When tetragonal CsAuCl3 perovskite (space group I4/mmm) (on the r2SCAN+rVV10 structure) is calculated with DD-RSH-CAM with spin-orbit coupling, the calculated smallest direct gap is 1.24 eV. When Bi₂Ge₃O₉ (space group P6₃/m, no. 176) is calculated with HSE06 hybrid DFT, the calculated smallest direct gap is 4.68 eV. When Sr₂SnSe₅ (space group P2₁2₁2, no. 18) (geometry optimized at the r²SCAN+rVV10 level) is calculated with mTASK, the calculated smallest direct gap is 1.85 eV. We ran G0W0 from HSE06 on Zn₃P₂S₈ (space group P4̄n2, no. 118) (r2SCAN-optimized structure) and found that its calculated smallest direct gap is 4.38 eV. Experiment gives it a band gap of 3.12 eV (optical). When melilite-type Sr₂CdGe₂OS₆ (r2SCAN-optimized structure) is calculated with B3LYP, the calculated smallest direct gap is 3.93 eV. Experimentally, Sr2CdGe2OS6 (P-421m) has a band gap of 3.13 eV (powder, 295 K, diffuse reflectance). When zinc-blende ZnSe (r2SCAN-optimized structure) is calculated with G0W0 from HSE06, the calculated smallest direct gap is 3.01 eV. Experiment gives ZnSe (F-43m) a band gap of 2.67 eV (cubic, 300 K). We ran DFT (PBEsol) on sursassite Mn₂Al₃Si₃O₁₁(OH)₃ and found that its calculated smallest direct gap is 2.46 eV. We ran B3LYP on Na₂W₂O₇ (space group Cmce, no. 64) and found that its calculated smallest direct gap is 5.74 eV. We ran an optimally tuned hybrid with spin-orbit coupling on Pb3BiV3O12 (space group Cc) (on the r2SCAN structure) and found that its calculated smallest direct gap is 3.95 eV. We ran r2SCAN meta-GGA on Cs2HgSe2 (space group Pbam) and found that its calculated smallest direct gap is 2.26 eV. Experimentally, Cs2HgSe2 (Pbam) has a band gap of 2.9 eV (powder, diffuse reflectance). When rhombohedral perovskite CsGeI₃ is calculated with r2SCAN meta-GGA, the calculated smallest direct gap is 1.14 eV. Experimentally, it has a band gap of 1.6 eV. We ran DFT-LDA on orthorhombic YF3 (space group Pnma) and found that its calculated smallest direct gap is 8.08 eV. We ran optB86b-vdW on YCl₃ (space group C2/m, no. 12) and found that its calculated smallest direct gap is 4.57 eV. When Bi3O4Cl (space group C2/c) (on the r2SCAN structure) is calculated with B3LYP, the calculated smallest direct gap is 4.08 eV. When sapphire (Al₂O₃) is calculated with rev-vdW-DF2, the calculated smallest direct gap is 6.07 eV. As measured, Al2O3 (R-3c) has a band gap of 8.86 eV (sapphire, perpendicular orientation). When KAsSe2 (space group Cc) (on the r2SCAN+rVV10 structure) is calculated with mTASK, the calculated smallest direct gap is 2.73 eV.